Simulation summary

| Compound | Space group | Case | experiment | Functional | Remark | Result |
|---|---|---|---|---|---|---|
| Fe3PtCo2 | P4/mmm | - | - | LAK | - | density of states within about 0.2 eV of the Fermi level 0.461 states/eV per atom; spin polarisation near the Fermi level -48.43 %; largest spin moment on one atom 3.264 μB |
| Hf3Ta | Pmm2, #25 | - | - | DFT-PBE | - | density of states within about 0.2 eV of the Fermi level 1.081 states/eV per atom; mean Fermi velocity 3.164 10⁵ m/s |
| In3AsSb2 | I4/mmm, #139 | under biaxial strain of -3% in the (001) plane | - | DFT-PBEsol | doubtful: the k-mesh, or the interpolation on it, may be too coarse | density of states within about 0.2 eV of the Fermi level 0.568 states/eV per atom |
| Cu5Zn | P-3m1 | -1.2% biaxial strain in the (11-20) plane | - | DFT-PBE | - | density of states within about 0.2 eV of the Fermi level 0.285 states/eV per atom |
| indium (In) | P63/mmc, #194 | - | - | DFT (LDA) | doubtful | density of states within about 0.2 eV of the Fermi level 0.456 states/eV per atom; mean Fermi velocity 10.18 10⁵ m/s |
| ZrNbMo2N4 | P2/m, #10 | - | - | rev-vdW-DF2 | - | density of states within about 0.2 eV of the Fermi level 0.318 states/eV per atom |
| Ge2SbGaTe5 | P3m1, #156 | under biaxial strain of -1.5% in the (0001) plane | - | DFT (LDA) | - | density of states within about 0.2 eV of the Fermi level 0.325 states/eV per atom |
| WSnS3Se | P3m1, #156 | - | - | vdW-DF-cx | - | density of states within about 0.2 eV of the Fermi level 0.282 states/eV per atom |
| Cu2AgSn2 | P3m1, #156 | - | - | DFT-PBE | - | density of states within about 0.2 eV of the Fermi level 0.337 states/eV per atom |
| Cu | Fm-3m | - | - | WC | - | density of states within about 0.2 eV of the Fermi level 0.298 states/eV per atom; mean Fermi velocity 10.89 10⁵ m/s |
| PdPtSi2 | P21/m, #11 | at the lattice parameters of PdNiSi2 | - | r2SCAN+rVV10 | - | density of states within about 0.2 eV of the Fermi level 0.217 states/eV per atom |
| CrWN2 | P-6m2, #187 | under biaxial strain of -0.5% in the (0001) plane | - | DFT-PBE | - | density of states within about 0.2 eV of the Fermi level 0.780 states/eV per atom; mean Fermi velocity 3.417 10⁵ m/s; spin polarisation near the Fermi level 14.86 %; largest spin moment on one atom 0.383 μB |
| TaWMoP3 | P3m1, #156 | +4.5% [0001] uniaxial strain | - | DFT (LDA) | doubtful: the k-mesh, or the interpolation on it, may be too coarse | density of states within about 0.2 eV of the Fermi level 0.429 states/eV per atom |
| NbMoAs2 | P-6m2, #187 | shear strain of +1.2% between the [1-100] and [11-20] directions | - | AM05 | - | density of states within about 0.2 eV of the Fermi level 0.705 states/eV per atom; energy relative to the unstrained cell 0.516 meV/atom; shear stress 0.833 GPa |
| NbVN2 | P-6m2, #187 | - | - | DFT (r2SCAN) | - | density of states within about 0.2 eV of the Fermi level 0.124 states/eV per atom |
| Na2TaBiO6 | P4/mmm | -1% uniaxial strain along [100] | - | DFT-PBEsol | doubtful | density of states within about 0.2 eV of the Fermi level 0.195 states/eV per atom |
| rock-salt TiN | Fm-3m | -1.5% biaxial strain in the (001) plane | - | DFT (r2SCAN) | - | density of states within about 0.2 eV of the Fermi level 0.398 states/eV per atom; mean Fermi velocity 7.417 10⁵ m/s; energy relative to the unstrained cell 9.694 meV/atom; mean in-plane stress, positive in tension -11.21 GPa |
| TaSbSe5 | I4mm, #107 | - | - | TPSS | - | density of states within about 0.2 eV of the Fermi level 0.430 states/eV per atom |
| ordered Hf0.5Zr0.5SeTe | - | nanosheet, uniaxially strained by +3% along a shortest lattice vector | - | DFT-PBE | doubtful | density of states within about 0.2 eV of the Fermi level 0.106 states/eV per atom |
| scandium monogermanide (ScGe) | Cmcm, #63 | under biaxial strain of +1% in the (100) plane | - | DFT (r2SCAN) | - | density of states within about 0.2 eV of the Fermi level 0.469 states/eV per atom; mean Fermi velocity 4.700 10⁵ m/s |
| NbWCo6 | P-6m2, #187 | - | - | DFT-PBE | - | density of states within about 0.2 eV of the Fermi level 0.811 states/eV per atom; spin polarisation near the Fermi level 5.38 %; largest spin moment on one atom 0.440 μB |
| Y4PSe3 | Pm-3m | - | - | DFT-PBEsol | - | density of states within about 0.2 eV of the Fermi level 0.373 states/eV per atom; shear modulus (Hill average) 48.01 GPa; Young's modulus (Hill average) 122.5 GPa; elastic constant C11 224.6 GPa; elastic constant C12 24.22 GPa; elastic constant C44 27.89 GPa |
| LuNbSe4 | P-6m2, #187 | under biaxial strain of -1% in the (0001) plane | - | PBE+D3(BJ) | - | density of states within about 0.2 eV of the Fermi level 1.019 states/eV per atom; energy relative to the unstrained cell 1.524 meV/atom; mean in-plane stress, positive in tension -1.288 GPa |
| PtFe | Pm-3m | - | PtFe (P4/mmm): ordered moment 2.8 μB (for Fe) | RPBE | not the ground state | density of states within about 0.2 eV of the Fermi level 1.359 states/eV per atom; mean Fermi velocity 3.056 10⁵ m/s; spin polarisation near the Fermi level -79.69 %; largest spin moment on one atom 3.054 μB |
| ScAuSi | P-6m2, #187 | under biaxial strain of -1% in the (0001) plane | - | DFT (r2SCAN) | doubtful: the average over energy may be far from the value at the Fermi level itself, and can even change the other way | density of states within about 0.2 eV of the Fermi level 0.238 states/eV per atom |
| Nb5Al2C3 | R-3m, #166 | - | - | DFT-PBE | - | density of states within about 0.2 eV of the Fermi level 0.327 states/eV per atom |
| nickel disilicide (NiSi2) | Fm-3m, #225 | at p = 1.5 GPa | - | DFT-PBEsol | - | density of states within about 0.2 eV of the Fermi level 0.292 states/eV per atom; mean Fermi velocity 6.595 10⁵ m/s |
| LaScPb | I4/mmm, #139 | - | - | DFT-PBEsol | - | density of states within about 0.2 eV of the Fermi level 1.550 states/eV per atom; shear modulus (Hill average) 22.04 GPa; Young's modulus (Hill average) 58.64 GPa; elastic constant C11 82.54 GPa; elastic constant C12 48.80 GPa; elastic constant C13 35.12 GPa |
| SrZnVO4 | I4mm, #107 | - | - | DFT-PBE | - | density of states within about 0.2 eV of the Fermi level 0.501 states/eV per atom; spin polarisation near the Fermi level 77.48 %; largest spin moment on one atom 0.512 μB |
| WAl3 | I4/mmm, #139 | - | - | DFT-PBE | - | density of states within about 0.2 eV of the Fermi level 0.678 states/eV per atom; mean Fermi velocity 3.998 10⁵ m/s |
| hcp Ru | P63/mmc | at 8 GPa | - | PBEsol+SOC | - | density of states within about 0.2 eV of the Fermi level 0.745 states/eV per atom; mean Fermi velocity 7.187 10⁵ m/s |
| C49 TiSi2 | Cmcm | - | - | DFT-PBE | - | density of states within about 0.2 eV of the Fermi level 0.262 states/eV per atom |